Q: What does MACE-MPA-0 (machine-learned potential) give for Hf2TiAu9 (P-3m1, no. 164)?
A: The average volume per atom is 18.4 Å^3/atom.

Q: What does LAK give for Ba2LaFeO6 (Fm-3m) (remark: not the ground state)?
A: The average volume per atom is 15.3 Å^3/atom.

Task: estimate the LDA result for Sc3TlIn2Te6 (C2/m, no. 12).
Answer: average volume per atom 28.7 Å^3/atom

Q: What does PBEsol give for Mo2NiSi2 (P4/mbm)?
A: The average volume per atom is 13.1 Å^3/atom.

Task: estimate the HSE06+D3 result for Bi4Sb2S3 (P-3m1, no. 164).
Answer: average volume per atom 28.5 Å^3/atom

Q: What does MACE-MPA-0 (machine-learned potential) give for ZrTi2Ag3Zn3In3 (Cmm2, no. 35)?
A: The average volume per atom is 18.2 Å^3/atom.

Task: estimate the PBEsol result for CaAg3Ga (I4mm, no. 107).
Answer: average volume per atom 20.3 Å^3/atom

Q: What does r2SCAN-L give for GaAlB2N4 (Pm) (-1.5% biaxial strain in the (010) plane)?
A: The average volume per atom is 8.1 Å^3/atom.

Q: What does BEEF-vdW give for ordered Nb0.5Ta0.5SiC2 (P3m1, no. 156)?
A: The average volume per atom is 12.4 Å^3/atom.

Task: estimate the HSEsol result for AgSn2 (Fm-3m, no. 225).
Answer: average volume per atom 24.6 Å^3/atom

Q: What does r2SCAN give for KHgSb (P6_3/mmc, no. 194)?
A: The average volume per atom is 34.7 Å^3/atom.

Task: estimate the PBEsol result for zirconium(IV) oxide (P4_2/nmc, no. 137) (uniaxial strain ε = -1% along [001]).
Answer: average volume per atom 11.0 Å^3/atom
In experiments on unstrained ZrO2 (P42/nmc), the volume is 11.13 Å³/atom (diffraction).

Task: estimate the MS0 result for NbP2 (C2/m).
Answer: average volume per atom 16.0 Å^3/atom

Q: What does r2SCAN+D4 give for Ag3AsS4 (Pmn21)?
A: The average volume per atom is 21.9 Å^3/atom.
When it is measured, the volume is 22.33 Å³/atom (diffraction).

Q: What does r2SCAN give for WC-type molybdenum monophosphide?
A: The average volume per atom is 14.4 Å^3/atom.
In the lab, it shows a volume of 14.35 Å³/atom (diffraction).

Task: estimate the optB88-vdW result for Ga4Bi3Sb (P-43m, no. 215).
Answer: average volume per atom 33.1 Å^3/atom

Task: estimate the BLYP result for ZnPt2In (Pmm2, no. 25).
Answer: average volume per atom 17.7 Å^3/atom

Task: estimate the WC result for Mg4GeS5 (I4, no. 79).
Answer: average volume per atom 18.3 Å^3/atom

Task: estimate the PBEsol result for ordered BaS0.5Se0.5 (R-3m, no. 166) (uniaxial strain ε = -2.4% along [0001]).
Answer: average volume per atom 33.3 Å^3/atom

Task: estimate the r2SCAN-L result for aluminium (P6/mmm, no. 191).
Answer: average volume per atom 16.2 Å^3/atom
Experimentally, Al (Fm-3m) has a volume of 16.41 Å³/atom (diffraction).

Task: estimate the PET-OMat-S+D3(BJ) (machine-learned potential) result for BaTiNb2O8 (P-3m1) (+3% uniaxial strain along [11-20]).
Answer: average volume per atom 17.4 Å^3/atom

Task: estimate the MACE-MPA-0 (machine-learned potential) result for zinc metasilicate (Pm-3m, no. 221).
Answer: average volume per atom 8.8 Å^3/atom
In the lab, ZnSiO3 (C2/c) shows a volume of 11.05 Å³/atom (diffraction).

Q: What does HSE06 give for ScPtCoIn (F-43m, no. 216)?
A: The average volume per atom is 16.9 Å^3/atom.

Task: estimate the PET-MAD-S 1.6 (machine-learned potential) result for Cs3KRb2Au3Br3 (Cm, no. 8).
Answer: average volume per atom 43.6 Å^3/atom

Task: estimate the r2SCAN result for Pd3PtAg2S6 (P-3m1, no. 164).
Answer: average volume per atom 18.6 Å^3/atom

Task: estimate the r2SCAN result for Ca3N2 (P63/mmc).
Answer: average volume per atom 19.1 Å^3/atom

Task: estimate the PBEsol result for SnGe2C5 (R3m, no. 160).
Answer: average volume per atom 11.6 Å^3/atom

Task: estimate the PBEsol result for ordered Al0.6Ga0.4P0.2As0.8 (Imm2, no. 44) (pressure: 2 GPa).
Answer: average volume per atom 21.7 Å^3/atom

Q: What does PBEsol give for Sc3AgGa5 (P-62m)?
A: The average volume per atom is 17.4 Å^3/atom.

Task: estimate the PET-OMAD-S+D3(BJ) (machine-learned potential) result for dinitrogen oxide (Pnma, no. 62) (pressure: 4 GPa).
Answer: average volume per atom 11.5 Å^3/atom

Task: estimate the PET-MAD-S 1.6 (machine-learned potential) result for tetragonal strontium titanium trioxide (I4/mcm, no. 140) (uniaxial strain ε = -1% along [100]).
Answer: average volume per atom 11.8 Å^3/atom
In experiments on unstrained SrTiO3 (I4/mcm), the volume is 11.84 Å³/atom (diffraction).

Task: estimate the AM05 result for MgCdZnTe3 (Imm2, no. 44).
Answer: average volume per atom 32.2 Å^3/atom